DFT results

Calculations on CaK2Te2 (Ibam, No. 72) with CAM-B3LYP yield a theoretical smallest direct gap of 5.783 eV.
With evGW@r²SCAN, we obtain for BiSO3F (P21/m, No. 11) a theoretical smallest direct gap of 6.020 eV.
With HISS, we obtain for Al6P2AsSb3 (P3m1, No. 156) (biaxially strained by +3% in the (11-20) plane) a theoretical smallest direct gap of 1.053 eV, an energy relative to the unstrained cell of 20.91 meV/atom and a mean in-plane stress, positive in tension of 4.355 GPa.
Calculations on 2H-CuAlO2 (P63/mmc) with PBEsol yield a theoretical smallest direct gap of 2.487 eV.
With GLLB-SC, we obtain for In2GaAlP4 (Pm) (-3% uniaxial strain along [010]) a theoretical smallest direct gap of 1.751 eV.
With BEEF-vdW, we obtain for SnCsFBr2 (P21/m, No. 11) (P = 3 GPa) a theoretical smallest direct gap of 2.883 eV.
With HSE06, we obtain for Al2GaScN4 (P-42m, No. 111) (+1.5% biaxial strain parallel to (001), zero out-of-plane strain) a theoretical smallest direct gap of 4.433 eV.
Experiment gives unstrained MgSe (zinc blende, F-43m) a band gap of 4.05 eV (300 K). With MS0, we obtain for NiAs-type MgSe (+1.5% biaxial strain parallel to (0001), zero out-of-plane strain) a theoretical smallest direct gap of 3.157 eV.
With r²SCAN+rVV10, we obtain for nitratine (NaNO3) a theoretical smallest direct gap of 3.828 eV.
With HSE06, we obtain for SnZnLi2Se2Te2 (C2, No. 5) a theoretical smallest direct gap of 1.722 eV and a hole mass (harmonic mean over directions) of 0.507 m_e.
Calculations on RhAsSe (P213, No. 198) (biaxially strained by +1.5% in the (111) plane) with WC yield a theoretical smallest direct gap of 1.198 eV.
In the lab, Ga0.25Al0.75N (alloy, wurtzite, P63mc) shows a band gap of 5.25 eV (film, 300 K, deep-UV photoluminescence). Calculations on ordered Ga0.25Al0.75N (R-3m, No. 166) with HSE06 yield a theoretical smallest direct gap of 5.357 eV.